| formula | space group | system | method | volume [Å³/atom] | measured |
|---|---|---|---|---|---|
| SnReS$_2$Se$_2$ | P3m1 | uniaxial strain ε = -1% along [11-20] | PBE+D3(BJ) | 20.9 | - |
| CdTe (cadmium(II) telluride) | - | - | CHGNet 0.3.0 (machine-learned potential) | 36.5 | volume 34.01 Å³/atom (diffraction) |
| CdHgBr$_2$I$_2$ | P-4m2 | - | PET-OMAD-S+D3(BJ) (machine-learned potential) | 33.5 | - |
| wurtzite ZnO | P63mc | +0.8% uniaxial strain along [1-100] | Tersoff (force field) | 11.8 | unstrained ZnO (P63mc): volume 11.90 Å³/atom (293 K, diffraction) |
| ordered W$_{0.5}$Mo$_{0.5}$ | R-3m | - | PBE | 16.4 | - |
| rock-salt strontium monotelluride | - | -1.5% (001) biaxial strain | SevenNet-0 (machine-learned potential) | 37.2 | - |
| HfSi3C4 | Pm | at 3 GPa | PBEsol | 12.3 | - |
| InGa$_2$Al$_3$As$_6$ | P31m | - | PET-MAD-S 1.6 (machine-learned potential) | 23.7 | - |
| Ca$_2$MgPbGe$_2$ | P-4m2 | +2.4% (110) biaxial strain | MACE-MPA-0 (machine-learned potential) | 29.1 | - |
| MgO (magnesium monoxide) | - | uniaxial strain ε = +3% along [111] | rigid-ion Morse (force field) | 9.7 | unstrained MgO (Fm-3m): volume 9.35 Å³/atom (300 K, diffraction) |
| MgSiAs$_2$ (magnesium silicon arsenide) | P3m1 | - | LDA | 23.5 | - |
| SiGe | Pm | +1.6% uniaxial strain along [010] | GFN1-xTB (tight binding) | 23.3 | - |